Calculated properties

GaAl4P5 (I-4), (100) surface, 8.6 Å film | PBE | calculated energy band gap 0.69 eV
NiCoSi4, thin film exposing the (100) face, ~8 Å thick ({110} of the parent cubic lattice) | LDA | calculated energy band gap 0.00 eV
CdI2-type MnI2 | rev-vdW-DF2 (remark: not the ground state) | calculated energy band gap 0.85 eV [experimental value: MnI2 (P-3m1): band gap = 4.4 eV (film, 1 layer, scanning tunnelling microscopy and spectroscopy)]
VNb3(100) (Pmma), film 9.6 angstroms in thickness | PBEsol | calculated energy band gap 0.00 eV
WRh3 (P63/mmc), (0001) surface, 4.3 Å film | PBE | calculated energy band gap 0.00 eV
L11 NiCu (R-3m), (11-20) surface, 3.7 Å film | LDA | calculated energy band gap 0.00 eV
Ge2SSe (P21/m), sheet, 3 layers | HSE06@PBE | calculated energy band gap 1.67 eV [experimental value: bulk Ge2SSe (alloy, Pnma): band gap = 1.38 eV (polarised absorption and photoreflectance)]
TiZrPb2O6 (Amm2) | revPBE | calculated energy band gap 2.35 eV